| crystal | space group | case | method | remark | top zone-centre optical mode [cm⁻¹] | measured |
|---|---|---|---|---|---|---|
| HfO4Zr | P-4m2, no. 115 | biaxially strained by -1% in the (001) plane | PET-OMat-S (machine-learned potential) | without LO-TO splitting | 661 | - |
| O6Pb2SnTi | Pmm2, no. 25 | - | MACE-MPA-0 (machine-learned potential) | without LO-TO splitting | 701 | - |
| ZnTe | P6422 | +0.75% biaxial strain in the (0001) plane | r2SCAN meta-GGA | without LO-TO splitting | 188 | unstrained ZnTe (zinc blende, F-43m): highest zone-centre phonon = 177 cm⁻¹ (single crystal, 300 K, off-resonance Raman) |
| CrNaSe2 | R-3m, no. 166 | applied [0001]–[1-100] shear of +3% | PET-OMat-S (machine-learned potential) | without LO-TO splitting | 255 | - |